Computed values

When GeSiB<sub>31</sub>As<sub>31</sub> (R3m) is calculated with HSE06, the calculated E<sub>gap</sub> is 1.72 eV.

When GeAs<sub>2</sub>S (Pmn2<sub>1</sub>) is calculated with HSE06, the calculated E<sub>gap</sub> is 0.95 eV.

When GaPO3ClF (P3) is calculated with r²SCAN+rVV10, the calculated E<sub>gap</sub> is 5.40 eV.

When Ge<sub>5</sub>P<sub>6</sub> (P2<sub>1</sub>/m) is calculated with HSE06, the calculated E<sub>gap</sub> is 1.03 eV.

We ran HSE06 on PdBe<sub>3</sub>Te<sub>4</sub> (P-4m2) and found that its calculated E<sub>gap</sub> is 1.04 eV.

When CaVO2 (R-3m) is calculated with r²SCAN+U, the calculated E<sub>gap</sub> is 2.55 eV.

We ran DD-RSH-CAM with spin-orbit coupling on Al<sub>3</sub>LiGeSb<sub>2</sub> (Imm2) and found that its calculated E<sub>gap</sub> is 0.98 eV.

We ran r²SCAN+rVV10 on Nb<sub>3</sub>Al<sub>5</sub>O<sub>12</sub> (P-3c1) and found that its calculated E<sub>gap</sub> is 2.03 eV.

We ran HSE06 on orthorhombic TiRbF5 (Imma) and found that its calculated E<sub>gap</sub> is 6.25 eV.

We ran HSE06 on ordered Zr<sub>0.75</sub>Ti<sub>0.25</sub>O<sub>2</sub> (I-42m) and found that its calculated E<sub>gap</sub> is 5.13 eV.

We ran r²SCANh on Ti<sub>2</sub>BaO<sub>3</sub>F<sub>4</sub> (Fmm2) and found that its calculated E<sub>gap</sub> is 4.60 eV.

We ran r²SCAN+U on Cu<sub>2</sub>BiO<sub>4</sub> (P2/m) and found that its calculated E<sub>gap</sub> is 0.19 eV.

We ran HSE06 on Cu<sub>3</sub>RbO<sub>2</sub> (C2/m) and found that its calculated E<sub>gap</sub> is 2.35 eV.

When orthorhombic YF<sub>3</sub> is calculated with evGW0, the calculated E<sub>gap</sub> is 12.79 eV.

We ran HSE06 on Hg2CdZnTe4 (P-42m) and found that its calculated E<sub>gap</sub> is 0.85 eV.

We ran HSE06 on TaCuAg<sub>2</sub>S<sub>4</sub> (P-42m) and found that its calculated E<sub>gap</sub> is 2.80 eV.

We ran HSE06 on GeB<sub>39</sub>As<sub>37</sub>Te (P3) and found that its calculated E<sub>gap</sub> is 1.65 eV.

We ran r²SCAN on WSc<sub>2</sub>B<sub>6</sub> (Pbam) and found that its calculated E<sub>gap</sub> is 0.00 eV.

When vysotskite (PdS) (P4<sub>2</sub>/m) is calculated with r²SCAN+rVV10, the calculated E<sub>gap</sub> is 0.17 eV. Measurements on PdS (P42/m) find a band gap of 1.6 eV (approximate, n-type).

We ran r²SCAN on IrSr<sub>2</sub> (Fm-3m) and found that its calculated E<sub>gap</sub> is 0.00 eV.

We ran r²SCAN on Zn<sub>3</sub>TeS<sub>2</sub> (Cc) and found that its calculated E<sub>gap</sub> is 2.05 eV.

When Ti<sub>2</sub>Ag<sub>3</sub>NaSe<sub>6</sub> (P31m) is calculated with HSE06, the calculated E<sub>gap</sub> is 1.09 eV.

When Ga<sub>2</sub>PtGeS<sub>4</sub> (P1) is calculated with HSE06, the calculated E<sub>gap</sub> is 1.96 eV.

When TiSnO3 (R-3c) is calculated with r²SCAN+rVV10, the calculated E<sub>gap</sub> is 0.88 eV. Experiment gives TiSnO3 (R-3) a band gap of 1.82 eV (powder, diffuse reflectance).

We ran HSE06 on AlTaOs<sub>2</sub> (Fm-3m) and found that its calculated E<sub>gap</sub> is 0.20 eV.

When W<sub>4</sub>Ta<sub>5</sub>B<sub>2</sub> (Pmmn) is calculated with r²SCAN, the calculated E<sub>gap</sub> is 0.00 eV.

We ran HSE06 on LaHBr<sub>2</sub> (R3m) and found that its calculated E<sub>gap</sub> is 4.94 eV.

When Sn<sub>2</sub>ZnCdGeTe<sub>5</sub> (R3m) is calculated with r²SCANh, the calculated E<sub>gap</sub> is 1.16 eV.

When V<sub>2</sub>MgS<sub>4</sub> (Pnnm) is calculated with HSE06, the calculated E<sub>gap</sub> is 1.40 eV.

When wurtzite BeS is calculated with HSE06, the calculated E<sub>gap</sub> is 4.62 eV. Measurements on BeS (F-43m) find a band gap of 5.5 eV.

When Ge<sub>2</sub>Mo<sub>2</sub>N<sub>5</sub> (P6<sub>3</sub>/mmc) is calculated with r²SCAN, the calculated E<sub>gap</sub> is 0.00 eV.

When VS<sub>3</sub> (P1) is calculated with HSE06, the calculated E<sub>gap</sub> is 1.09 eV.